DFT results

DFT (LDA) predicts that BeGa₂SiN₄ [I-42m, no. 121] has an electron band mass of 0.40 m_e.
DFT (r2SCAN) gives bridgmanite (magnesium metasilicate) [Pnma, no. 62] a calculated electronic band gap of 6.9 eV. When MgSiO3 (enstatite, Pbca) is measured, the band gap is 8.8 eV (300 K, normal-incidence specular reflectance).
AM05 gives TaNbAs₂P₂ [Cm, no. 8] (remark: doubtful: it includes the strain energy of another functional's geometry) a heat of formation of -0.6 eV atom⁻¹.
DFT-PBEsol predicts that CdLuNO [Pmma, no. 51] (remark: doubtful: two programs disagree under PBEsol) has a low-frequency dielectric constant of 21.
N12 gives KCdIrH₆ [F-43m, no. 216] an electron band mass of 1.07 m_e.
hybrid DFT (HSE06) predicts that LaPd₂Ga [P6₃/mmc, no. 194] has a volume of 21 Å^3/atom.
DFT (r2SCAN) gives Mg2TiO4 [C2/m] (on the lattice of Mg2ZrO4) an average distance from each atom to its closest neighbor of 2.001 angstrom and an average of the 6 shortest interatomic distances from the Ti site of 2.063 angstrom.
r2SCAN+D3(BJ) gives Hf₃SSe₄Te [P3m1, no. 156] (uniaxial strain ε = +0.5% along [11-20]) a lattice parameter a of 3.763 angstrom, a cell parameter along the c axis of 18.79 angstrom, a density ρ of 7.267 g/cm^3, an average distance from each atom to its closest neighbor of 2.661 angstrom, a shortest Te–neighbor distance in the first coordination shell of 2.867 angstrom and a longest Te–neighbour distance in the first coordination sphere of 2.871 angstrom.
HLE16 predicts that CdZnSi2P4 [I-4] has an electron band mass of 0.35 m_e.
SevenNet-l3i5 (machine-learned potential) predicts that dilead trioxide (Pb₂O₃) [P2₁/c, no. 14] (uniaxial strain ε = +1% along [100]) has a volume of 16 Å^3/atom. When unstrained Pb2O3 (P21/c) is measured, the volume is 15.28 Å³/atom (diffraction).
hybrid DFT (HSE06) predicts that PtIr [Pmmn, no. 59] has a DOS within ~0.2 eV of E_F of 0.700 states/eV per atom and a mean Fermi velocity ⟨v_F⟩ of 6.181 10⁵ m/s.
DFT (LDA) gives Be₂SnSiP₄ [I-4, no. 82] an electron band mass of 0.33 m_e.